Calculated properties

Task: estimate the r2SCAN+D3(BJ)-ATM result for K$_{4}$RbCsTe$_{2}$H$_{2}$ (space group I4/mmm, tetragonal) (ε_[110] = -4.5%, uniaxial).
Answer: theoretical minimum direct energy gap 2.733 eV

Task: estimate the r2SCAN+rVV10 result for tetragonal AgLaRu2Ge2 (space group P4mm, tetragonal).
Answer: ΔH$_{f}$ -0.47 eV per atom

Q: What does r2SCAN give for Ga$_{2}$CuCo (space group I-4m2, tetragonal)?
A: The K$_{0}$ is 158 GPa.

Task: estimate the SevenNet-0 (machine-learned potential) result for CrB-type niobium monoboride (under biaxial strain of -1.6% in the (001) plane) (remark: without LO-TO splitting).
Answer: highest phonon wavenumber at q = 0 (without LO–TO splitting) 599 1/cm

Task: estimate the rVV10 result for BiY3Se6 (space group Pm) (remark: without LO-TO splitting).
Answer: highest phonon wavenumber at q = 0 (without LO–TO splitting) 210 1/cm

Q: What does r2SCAN give for Sc$_{4}$CSe$_{3}$ (space group Cmmm, orthorhombic)?
A: The density of states within about 0.2 eV of the Fermi energy is 0.352 states/eV per atom.

Task: estimate the LDA result for magnesium antimonate (space group C2/m, monoclinic) (remark: doubtful).
Answer: hole effective mass (harmonic mean over directions) 0.997 m₀

Task: estimate the TM result for CuNiMg (space group Imma, orthorhombic) (remark: doubtful: it includes the strain energy of another functional's geometry).
Answer: ΔH$_{f}$ -0.10 eV per atom

Task: estimate the HSEsol result for Zn$_{4}$PdNi$_{3}$As$_{4}$ (space group P-43m, cubic).
Answer: density of states within about 0.4 eV of the Fermi energy 0.282 states/eV per atom and mixing energy relative to NiZnAs and PdZnAs in the F-43m structure -0.231 meV/atom

Q: What does WC give for ZnCu$_{2}$SiSSe$_{3}$ (space group Cm, monoclinic)?
A: The atomic volume is 20.0 Å³/atom.

Task: estimate the LDA result for delafossite CuYO$_{2}$ (space group R-3m, rhombohedral) (uniaxially strained by +2% along [11-20], zero transverse strain).
Answer: total energy per atom referenced to zero strain 3.603 meV/atom and axial stress under uniaxial loading (tensile positive) 3.831 GPa

Q: What does PBEsol give for CdSb$_{2}$ (space group I4$_{1}$22, tetragonal)?
A: The density of states within about 0.2 eV of the Fermi energy is 0.135 states/eV per atom, the G$_{VRH}$ is 14.67 GPa, the Young's modulus (Voigt–Reuss–Hill average) is 38.70 GPa, the second-order elastic constant C$_{11}$ is 39.47 GPa, the second-order elastic constant C$_{12}$ is 31.03 GPa and the second-order elastic constant C$_{13}$ is 30.79 GPa.

Q: What does PET-OMAD-S+D3(BJ) (machine-learned potential) give for AlInSbBi (space group Pmm2, orthorhombic)?
A: The G$_{VRH}$ is 20.39 GPa, the Young's modulus (Voigt–Reuss–Hill average) is 53.40 GPa, the VRH Poisson's ratio is 0.309, the longitudinal wave velocity of the polycrystalline aggregate is 3.473 km/s, the isotropic aggregate V$_{S}$ is 1.824 km/s and the Debye temperature (elastic) is 191.3 K.

Task: estimate the HSE06 result for ZnTi$_{4}$SiC$_{2}$ (space group P-6m2, hexagonal).
Answer: theoretical electronic band gap 0.00 eV

Task: estimate the HSE06 result for Ag$_{3}$Pt (space group Pm-3m, cubic) (ε_[111] = +1%, uniaxial).
Answer: density of states within about 0.2 eV of the Fermi energy 0.252 states/eV per atom, avg. Fermi velocity v$_{F}$ 10.99 10⁵ m/s, total energy per atom referenced to zero strain 0.619 meV/atom and axial stress under uniaxial loading (tensile positive) 1.345 GPa

Task: estimate the LDA result for In$_{3}$Hg$_{2}$Li$_{3}$Te$_{8}$ (space group P-4, tetragonal) (remark: doubtful: it includes the strain energy of another functional's geometry).
Answer: ΔH$_{f}$ -0.46 eV per atom

Task: estimate the PET-OMAD-S (machine-learned potential) result for ordered InP$_{0.4}$As$_{0.6}$ (space group Cm, monoclinic).
Answer: Debye temperature (elastic) 253.1 K

Q: What does r2SCAN give for L12 InPt$_{3}$ (ε_[111] = +0.75%, uniaxial) (remark: without LO-TO splitting)?
A: The highest phonon wavenumber at q = 0 (without LO–TO splitting) is 181 1/cm.

Task: estimate the HLE17 result for CdSnGeO2Br2 (space group Cm).
Answer: CBM effective mass 0.60 m₀

Task: estimate the r2SCAN result for Pd$_{2}$TiMg (space group Fm-3m, cubic).
Answer: D$_{calc}$ 7.566 g/cc, nearest-neighbor distance averaged over all atoms 2.729 Å, unit-cell edge length a 6.301 Å and average nearest-neighbor distance at the 8-coordinate Ti site 2.729 Å

Q: What does HSE06 give for orthorhombic IrV (ε_[100] = -1%, uniaxial)?
A: The atomic volume is 13.4 Å³/atom.
Experiment gives unstrained IrV (Cmmm) a volume of 13.67 Å³/atom (diffraction).

Q: What does r2SCAN+D3(BJ) give for NbTa$_{2}$AsB$_{2}$ (space group Amm2, orthorhombic)?
A: The theoretical electronic band gap is 0.00 eV.

Q: What does PBEsol give for GaMnInF$_{6}$ (space group P312, trigonal) (under biaxial strain of -1.5% in the (0001) plane)?
A: The total magnetic moment per atom is 0.56 μ_B/atom.

Q: What does evGW0@r2SCAN give for zinc tin phosphide (space group P-4m2, tetragonal) (at a pressure of 8 GPa)?
A: The theoretical electronic band gap is 1.56 eV.
Experimentally, ZnSnP2 (I-42d) at ambient pressure has a band gap of 1.66 eV (298 K, direct).